First-principles data

When Sr₃SiS (space group Pm3̄m) is calculated with CAM-B3LYP, the computed bandgap energy is 2.57 eV. We ran WC on Nb₅V₂ (space group I4/mmm) and found that its computed bandgap energy is 0.00 eV. When In₅P₂Bi₂Sb (space group C2) (+1.5% biaxial strain in the (001) plane, other dimensions held) is calculated with HSE06, the computed bandgap energy is 0.00 eV. We ran HSE06 on Bi₂VAsO₈ (space group I4̄) (on the lattice of Y2VAsO8) and found that its computed bandgap energy is 3.34 eV. We ran LAK on Sr₄PbO₅ (space group I4/mmm) and found that its computed bandgap energy is 1.45 eV. We ran PBEsol on chalcopyrite AgGaTe₂ (+1.5% biaxial strain in the (001) plane) and found that its computed bandgap energy is 0.23 eV. Experiment gives unstrained AgGaTe2 (chalcopyrite, I-42d) a band gap of 1.35 eV. When CdTeMoO6 (space group P21212) (on the lattice of CoTeMoO6) is calculated with GW (G₀W₀@r2SCAN), the computed bandgap energy is 4.48 eV. When unstrained CdTeMoO6 (tetragonal, P-421m) is measured, the band gap is 3.59 eV. When ordered Hf₀.₅Ti₀.₅O₂ (space group P4̄2₁m) (+1.6% biaxial strain in the (001) plane, other dimensions held) is calculated with PBEsol, the computed bandgap energy is 2.29 eV. In the lab, Hf0.5Ti0.5O2 (orthorhombic, Pbcn) shows an optical gap of 3.42 eV (film, annealed, indirect allowed transition, XPS Hf:Ti 0.38:0.62, optical absorption). When Y₄SnSbS₂ (space group P2/m) (-1.6% biaxial strain in the (010) plane) is calculated with r2SCAN+SOC, the computed bandgap energy is 0.00 eV. We ran rVV10 on ordered MoS₁.₇₅Te₀.₂₅ (space group P3m1) (remark: doubtful: the gap is so narrow that the bands may be crossed or inverted) and found that its computed bandgap energy is 0.04 eV. When MgCd₅S₆ (space group C222) is calculated with HSE06, the computed bandgap energy is 2.47 eV. We ran HSE06+D3(BJ) on C₅H₁₃N₃O₃ (space group P1̄) (+2% biaxial strain in the (001) plane, other dimensions held) and found that its computed bandgap energy is 5.72 eV. We ran LDA on Hf₂PdP (space group Cmcm) and found that its computed bandgap energy is 0.00 eV. When Ba₃ZrTi₂O₉ (space group Amm2) (-1% biaxial strain in the (001) plane) is calculated with HSE06, the computed bandgap energy is 3.61 eV. We ran HSE06 on H₆VO₃F₃ (space group R3m) (at 6 GPa) (remark: doubtful) and found that its computed bandgap energy is 3.44 eV. We ran r2SCAN on SrB₆ (space group Pm3̄m) (-1.5% uniaxial strain along [110]) and found that its computed bandgap energy is 0.00 eV. In the lab, unstrained SrB6 (cubic hexaboride, Pm-3m) shows a band gap of 1.15 eV (single crystal, ARPES). We ran DD-r2SCANH on KRb3Na2Ir2Br12 (space group Cm) and found that its computed bandgap energy is 4.60 eV. We ran HISS on MnFe (space group P3̄m1) and found that its computed bandgap energy is 0.00 eV. When TiSnTaTe₆ (space group P3m1) is calculated with optB88-vdW, the computed bandgap energy is 0.00 eV. We ran HSE06 on ordered Mg₀.₅Zn₀.₅O (space group P3m1) (+3% uniaxial strain along [11-20], other dimensions held) and found that its computed bandgap energy is 3.38 eV. When Mg0.5Zn0.5O (alloy) is measured, the band gap is 4.5 eV (film, metastable solid solution). We ran LDA on CoAu₄Cu₅ (space group P3m1) and found that its computed bandgap energy is 0.00 eV. When Zr3TiSe4 (space group Fdd2) (-2.4% biaxial strain in the (100) plane) is calculated with r2SCAN, the computed bandgap energy is 0.00 eV. We ran mBEEF on Nb₅B₆ (space group Cmmm) (-1.6% biaxial strain in the (100) plane) and found that its computed bandgap energy is 0.00 eV. We ran HSEsol on HgTaNi2 (space group P4/mmm) and found that its computed bandgap energy is 0.00 eV. We ran HSE06+D3 on H₈TiN₂F₆ (space group P3̄m1) (at 3 GPa) and found that its computed bandgap energy is 7.24 eV. When Cd3ZnSSe3 (space group P3m1) is calculated with HSE06, the computed bandgap energy is 1.63 eV. When PuMg2 (space group Fd-3m) is calculated with LDA (VWN), the computed bandgap energy is 0.00 eV. When Hg₄SnS₄Te (space group R3m) is calculated with rev-vdW-DF2, the computed bandgap energy is 0.00 eV. We ran vdW-DF-cx on Cu7Cd (space group Fm-3m) (-0.75% uniaxial strain along [001]) and found that its computed bandgap energy is 0.00 eV. We ran PBEsol on Nb2Co2In (space group P4/mbm) (+1.5% uniaxial strain along [100]) and found that its computed bandgap energy is 0.00 eV. When MnPd₃Co₃Pt (space group P4mm) is calculated with r2SCAN, the computed bandgap energy is 0.00 eV. We ran HSE06 on Na3Mn2BiO6 (space group C2) (+2.25% biaxial strain in the (001) plane) and found that its computed bandgap energy is 2.29 eV.